Calculated properties

| Formula | Symmetry | System | Theory | Remark | Result | measured |
|---|---|---|---|---|---|---|
| K₆NI₃ | Fm-3m | - | r²SCAN+D3(BJ) | - | calculated smallest direct gap 0.186 eV | - |
| Zr3CN | R3c | - | DFT (PBE) | - | enthalpy of formation -1.05 eV per atom | - |
| TiNb₄Ru₅ | P4/mmm | +5.4% shear, axes [001] and [100] | DFT-LDA | - | density of states N(E) averaged over approximately E_F ± 0.2 eV 0.957 states/eV per atom; ΔE vs. the undeformed cell 9.251 meV/atom; τ_shear 3.911 GPa | - |
| Sc4GaN5 | R-3m | - | DFT (PBEsol) | doubtful: the gap is so narrow that the bands may be inverted | average electron effective mass 0.29 m_0 | - |
| Zr₃Ge₂SiN₈ | Pm | - | r2SCAN meta-GGA | - | average electron effective mass 0.56 m_0 | - |
| BaSrLaRuO₆ | R3 | - | DFT (PBE) | - | magnetization M 0.30 μB/atom | - |
| InAlPAs | Pmm2 | - | BLYP | - | volume 26.4 Å³/atom | - |
| Heusler Ni2MnSn | Fm-3m | - | DFT-LDA | - | enthalpy of formation -0.09 eV per atom | formation enthalpy = -119 kJ/mol (give or take 0.03, by high-temperature direct reaction calorimetry) |
| Si₄C₃Ge | P3m1 | - | rev-vdW-DF2 | - | density of states N(E) averaged over approximately E_F ± 0.2 eV 0.222 states/eV per atom | - |
| RbFeTe₂ | C2/c | - | DFT (PBE) | - | volume 36.3 Å³/atom | - |
| Hf₂Nb₂CN₃ | R-3m | - | PET-MAD-S 1.6 (machine-learned potential) | - | volume 11.5 Å³/atom | - |
| Ru₂Co₃Au₃ | P4mm | -1% uniaxial deformation along [100] | MACE-MPA-0 (machine-learned potential) | - | volume 14.5 Å³/atom | - |
| GaFeO₃ | R-3 | - | revTPSS | - | largest local magnetic moment (spin contribution) 3.955 μ_B | GaFeO3 (Pna21): ordered moment = 4.5 μB (for Fe, Fe2 site) |
| LiCu₂CrF₇ | C2/c | - | r2SCAN meta-GGA | - | largest local magnetic moment (spin contribution) 2.890 μ_B | - |
| In₇AlN₇As | Pm | - | PBE+D3 | - | density of states N(E) averaged over approximately E_F ± 0.4 eV 0.061 states/eV per atom | - |
| BaTiO3 | Pm-3m | on the lattice of PbTiO3 | SevenNet-l3i5 (machine-learned potential) | - | lowest optical phonon frequency at Γ (imaginary shown as negative) -129.6 cm⁻¹ | - |
| MoRu₄ | P-6m2 | under biaxial strain of +1% in the (0001) plane | DFT (PBEsol) | - | volume 13.9 Å³/atom | - |
| Sc₄IrCuZn₂ | R-3m | - | r2SCAN meta-GGA | - | enthalpy of formation -0.59 eV per atom | - |
| SnSrTi₂O₆ | Amm2 | - | DFT (PBE) | doubtful | average electron effective mass 1.34 m_0 | - |
| skutterudite EuOs₄Sb₁₂ | - | - | PBE+U | - | enthalpy of formation -0.15 eV per atom | - |
| BaSrHfTiO₆ | Cm | +2% uniaxial deformation along [001] | DFT (PBE) | - | volume 13.6 Å³/atom | - |
| GeSiO4 | Pmma | - | DFT (PBEsol) | - | enthalpy of formation -2.04 eV per atom | - |
| Hf₂MoN₃ | P-3m1 | ε_biax = +2.4% in the (0001) plane, all other strains zero | r2SCAN meta-GGA | - | avg. NN distance r_NN 2.227 angstrom; shortest N–X distance (X in the first shell) 2.184 angstrom; d_max from N to its first coordination shell 2.344 angstrom | - |
| Cr₃NbN₄ | P4/mmm | - | MACE-MPA-0 (machine-learned potential) | - | bulk modulus 170 GPa | - |
| W₂Ag | Fmmm | -1.5% uniaxial deformation along [100] | DFT (PBE) | - | calculated band gap 0.00 eV | - |
| TiO₂ | P3₂21 | under biaxial strain of +1.5% in the (0001) plane | rigid-ion Morse (force field) | - | ΔE vs. the undeformed cell 2.028 meV/atom; average in-plane stress (tensile positive) 1.127 GPa | - |
| AlB₃N₄ | Imm2 | under an applied pressure of 4.5 GPa | DFT-LDA | doubtful | hole effective mass (harmonic mean over directions) 1.137 m_0 | - |
| CdZnO₂ | R3m | ε_biax = +2% in the (0001) plane, all other strains zero | PET-OMat-S (machine-learned potential) | - | lowest optical phonon frequency at Γ (imaginary shown as negative) 71.18 cm⁻¹ | - |
| WP | F-43m | - | DFT (PBEsol) | - | enthalpy of formation 0.63 eV per atom | - |
| RbAgS | P4/nmm | on the lattice of RbNaS | HSE06+D3(BJ) | - | calculated band gap 1.69 eV | - |
| InAlO₃ | Pm-3m | - | revTPSS | - | density of states N(E) averaged over approximately E_F ± 0.2 eV 0.233 states/eV per atom | - |
| Fe5Co3B4 | Cm | -2.4% biaxial strain in the (010) plane, other dimensions held | DFT-LDA | - | avg. NN distance r_NN 2.049 angstrom; shortest Co–X distance (X in the first shell) 2.054 angstrom; d_max from Co to its first coordination shell 2.585 angstrom | - |